DFT (r2SCAN) predicts that Bi2O3 (space group No. 152) has an energy of formation of -1.18 eV/atom. In the lab, Bi2O3 (P21/c) shows a formation enthalpy of -138 kcal/mol (298 K). DFT (PBEsol) gives YCr6Sn2Ge4 (space group No. 191) a volume of 14.9 Å³/atom. DFT (PBEsol) gives CaCO3 (space group No. 14) a volume of 9.7 Å³/atom. In experiments on CaCO3 (R-3c), the volume is 12.27 Å³/atom (diffraction). r2SCAN+rVV10 predicts that La2AlSe5 (space group No. 123) has an energy of formation of -1.62 eV/atom. r2SCAN+rVV10 predicts that FrRbPa2Te6 (space group No. 225) has a calculated band gap of 0.55 eV. DFT (r2SCAN) gives Mg2InRuO6 (space group No. 146) a volume of 11.0 Å³/atom. r2SCAN+rVV10 gives ScSbF6 (space group No. 62) a density of 4.49 g/cm³, an energy above competing phases of 10 meV/atom and a cohesive energy of 4.93 eV/atom. DFT (r2SCAN) gives MgBeSi (space group No. 216) a volume of 15.0 Å³/atom. DFT (r2SCAN) predicts that YAg3PdO4 (space group No. 143) has an energy of formation of -1.23 eV/atom. DFT (r2SCAN) gives Fe8NH (space group No. 123) a shear modulus of 85 GPa and a Young's modulus of 219 GPa. DFT (r2SCAN) predicts that NbCo (space group No. 62) has an energy of formation of -0.06 eV/atom. a test of r2SCAN+U's magnetic order (no splitting calculated) predicts that K4Cu4OCl10 (space group C2/c) (remark: not an altermagnet, but too close in energy to one to be ranked) has a mean altermagnetic splitting in HSE06 of 0.000 eV. r2SCAN+U gives Ni2TiSiO6 (space group No. 2) an energy of formation of -2.37 eV/atom. r2SCAN+U+rVV10 gives Nb2VO7 (space group Cm) (remark: the magnetic order is undecided) a net moment of 0.10 μB/atom. DFT (r2SCAN) predicts that Mn4Rh2IrPt (space group No. 139) has a net moment of 0.00 μB/atom. PBEsol+DMFT at 600 K with a fixed double counting gives Cr3Mn3C (space group No. 227) (double counting: fixed, bands: pbesol, kelvin: 600) a magnetic ions' share of the states at the poorer edge of the gap by DMFT, taken as 0 if there is no gap or a wide band sets it of 0.00 %. PBEsol+DMFT at 600 K with a fixed double counting, paramagnetic predicts that Pd5Te (space group No. 12) has a paramagnet's gap by DMFT of 0.0 eV, a mass enhancement by DMFT of 1.07, an electronic heat capacity coefficient γ by DMFT, per formula unit of 7.2 mJ/(mol K²), a largest instantaneous local moment along one axis by DMFT of 0.66 μB and a paramagnet's largest lasting local moment along one axis by DMFT of 0.03 μB. In experiments on Pd5Te (phase not stated), the band gap is 0 eV (a metal, no gap). r2SCAN+U+rVV10 gives Ni(OH)F (space group No. 160) an energy of formation of -1.61 eV/atom. DFT (r2SCAN) gives Nb3Ni (space group No. 223) a net moment of 0.00 μB/atom. DFT (r2SCAN) predicts that ZrOsB4 (space group Pbam) has a net moment of 0.00 μB/atom. r2SCAN+U predicts that CoGaGeO5 (space group No. 2) has an energy of formation of -1.74 eV/atom. DFT (r2SCAN) gives Y2Co2Ru (space group No. 15) a shear modulus of 27 GPa and a Young's modulus of 74 GPa. r2SCAN+U predicts that CuAuCrO5 (space group No. 67) has a density of 5.67 g/cm³ and an energy above competing phases of 36 meV/atom. r2SCAN+rVV10 gives MgRu3Sb3 (space group No. 10) an energy of formation of -0.17 eV/atom.